First-principles data

* Heusler SnNi2Mn (Fm-3m), +2% uniaxial strain parallel to [110]: DFT (PBEsol) atomic volume 13 Å³ per atom [experimental value: unstrained SnNi2Mn (Fm-3m): volume 13.85 Å³/atom (diffraction)]